Simulation summary

At the HSE06 hybrid DFT level, KPb₁₂MoS₁₄ (space group R-3) shows a calculated band gap E_g of 1.07 eV. At the HSE06 with spin-orbit coupling level, Li2Sn2TeSe2 (space group R-3m) shows a calculated band gap E_g of 0.97 eV. According to HSE06 hybrid DFT, LiCuZnTe₂ (space group P-4m2) has a calculated band gap E_g of 1.68 eV. According to HSE06 hybrid DFT, Bi₂Cd₃OF₁₀ (space group C2) has a calculated band gap E_g of 4.13 eV. According to r2SCAN meta-GGA, Th₅Be₄Ga₂Ge₂Si₃ (space group P3m1) has a calculated band gap E_g of 0.00 eV. According to PBE0, LiBa7Ca8(O2)16 (space group P1) has a calculated band gap E_g of 2.47 eV. At the HSE06 hybrid DFT level, TiGe2O6 (space group Pnnm) shows a calculated band gap E_g of 3.05 eV. At the HSE06 hybrid DFT level, Gd2Th2UO10 (space group Immm) shows a calculated band gap E_g of 3.03 eV. Experiment gives Cu3PSe4 (Pmn21) a band gap of 1.35 eV (optical band gap). At the HSE06 hybrid DFT level, Cu₃PSe₄ (space group Pmn2₁) shows a calculated band gap E_g of 1.29 eV. According to HSE06 hybrid DFT, RbTaNb₂O₈ (space group P1) has a calculated band gap E_g of 3.91 eV. According to HSE06 hybrid DFT, orthorhombic CaGeO₃ perovskite has a calculated band gap E_g of 3.89 eV. At the DD-r2SCANH with spin-orbit coupling level, SiTeS (space group P2₁/c) shows a calculated band gap E_g of 2.66 eV. According to GGA-PBEsol, UHf₃C₄ (space group Cmmm) has a calculated band gap E_g of 0.00 eV. At the DD-r2SCANH with spin-orbit coupling level, Hg₄GeS₆ (space group Cc) shows a calculated band gap E_g of 1.20 eV. According to HSE06 hybrid DFT, Si₆N₇ (space group P6/m) has a calculated band gap E_g of 3.52 eV. At the HSE06 hybrid DFT level, KNaLa₂V₂O₈ (space group P4/nmm) shows a calculated band gap E_g of 2.84 eV. At the HSE06 hybrid DFT level, In₂AlN₃ (space group Cmc2₁) shows a calculated band gap E_g of 2.06 eV. According to r2SCAN meta-GGA, Tl2SiF6 (space group Fm-3m) has a calculated band gap E_g of 5.37 eV. In experiments on Be2SiO4 (R-3), the band gap is 8.5 eV (single crystal, 300 K, estimate from VUV reflection and luminescence excitation spectra). At the HSE06 hybrid DFT level, Be₂SiO₄ (space group R-3) shows a calculated band gap E_g of 7.88 eV. According to HSE06 hybrid DFT, Mg₃ZnO₄ (space group Pmn2₁) has a calculated band gap E_g of 4.51 eV. According to HSE06 hybrid DFT, LiYH₄ (space group I4₁/a) has a calculated band gap E_g of 3.63 eV. According to r2SCANh, Rb₃₂HfTi₇O₃₂ (space group P1) has a calculated band gap E_g of 4.15 eV. At the r2SCAN meta-GGA level, LuZr₂As₃ (space group P-3m1) shows a calculated band gap E_g of 0.00 eV. According to r2SCAN meta-GGA, EuSi₆₂S (space group R3m) has a calculated band gap E_g of 0.00 eV. At the r2SCANh level, CuCdAlS₃ (space group Cm) shows a calculated band gap E_g of 1.81 eV. At the HSEsol level, La₁₅CuO₂₄ (space group C2) shows a calculated band gap E_g of 2.74 eV. At the r2SCAN+rVV10 level, FeSbSe (space group P2₁/c) shows a calculated band gap E_g of 0.72 eV. According to HSE06 hybrid DFT, AgMgGe₂₂O₄₇ (space group Pm) has a calculated band gap E_g of 1.35 eV. Measurements on MgZn2O3 (alloy, P63mc) find a band gap of 3.99 eV (film, optical transmission). At the r2SCAN meta-GGA level, MgZn₂O₃ (space group Immm) shows a calculated band gap E_g of 2.40 eV. According to r2SCAN meta-GGA, NbNi₈ (space group I4/mmm) has a calculated band gap E_g of 0.00 eV. According to HSE06 hybrid DFT, Na₂Ti₂O₅ (space group C2/m) has a calculated band gap E_g of 4.82 eV. According to r2SCAN meta-GGA, Ni₆TlInN₂ (space group Fm-3m) has a calculated band gap E_g of 0.00 eV.